DFT results

- As4Si3 (space group P-43m, no. 215): r2SCAN meta-GGA energy of formation -0.05 eV/atom
- Au2Na2Sn (space group C2/c, no. 15): r2SCAN meta-GGA energy of formation -0.37 eV/atom
- La2Zn17 (space group R-3m, no. 166): r2SCAN meta-GGA energy of formation -0.30 eV/atom; vs expt.: formation enthalpy -473.2 kJ/mol (powder, 298 K, solution calorimetry in liquid tin)
- HfTiO4 (space group P2/c), no spin: r2SCAN meta-GGA energy of formation -3.54 eV/atom; vs expt.: HfTiO4 (orthorhombic alpha-PbO2 type, disordered, Pbcn): formation enthalpy -2034 kJ/mol (powder, 298 K, oxide-melt solution calorimetry with tabulated oxide enthalpies)
- fayalite (Fe2O4Si): r2SCAN+U energy of formation -2.20 eV/atom; vs expt.: formation enthalpy -1479.9 kJ/mol (fayalite, 298 K)
- ordered Mg0.5Zn0.5O (space group P3m1, no. 156): r2SCAN meta-GGA energy of formation -2.25 eV/atom
- DyKTe2 (space group R-3m, no. 166): r2SCAN meta-GGA energy of formation -1.67 eV/atom
- Ge3Mn2Rh (space group Cmmm, no. 65): r2SCAN meta-GGA energy of formation -0.20 eV/atom
- Pb2Cd3O7 (space group Cmc21): r2SCANh energy of formation -1.10 eV/atom
- Ca3Nb2O8 (space group I41/a, no. 88): r2SCAN meta-GGA energy of formation -3.20 eV/atom
- Sn2O3 (space group R-3): r2SCAN+rVV10 energy of formation -1.67 eV/atom
- NaZn2AlS4 (space group Pmn21): r2SCAN+rVV10 energy of formation -1.15 eV/atom
- Mo2Si3Ti3 (space group Amm2, no. 38): r2SCAN meta-GGA energy of formation -0.62 eV/atom
- KRbTe (space group P4/nmm, no. 129): HSE06+D3 energy of formation -1.16 eV/atom
- CsSrI3 (space group Cmcm): r2SCAN+rVV10 energy of formation -1.91 eV/atom
- HfSe3Sn (space group Pnma, no. 62): r2SCAN+rVV10 energy of formation -1.12 eV/atom
- wurtzite BeTe: r2SCAN meta-GGA energy of formation -0.46 eV/atom
- YPdPb (space group P-62m): r2SCAN meta-GGA energy of formation -0.81 eV/atom
- CFe3 (space group P6322, no. 182): r2SCAN meta-GGA energy of formation 0.15 eV/atom; vs expt.: CFe3 (Pnma): formation enthalpy 25.1 kJ/mol (298 K)
- AsGe2Hg2P3 (space group C2, no. 5): HSE06 hybrid DFT energy of formation -0.02 eV/atom
- SmIn2Bi (space group P4/mmm): r2SCAN meta-GGA energy of formation -0.52 eV/atom
- Fe8Ga2Si (space group C2/m, no. 12): r2SCAN meta-GGA energy of formation -0.11 eV/atom
- Li3MoO4 (space group Pmmn, no. 59): r2SCAN meta-GGA energy of formation -2.25 eV/atom
- Pd3Se4Tl2 (space group Fmmm, no. 69): r2SCAN meta-GGA energy of formation -0.44 eV/atom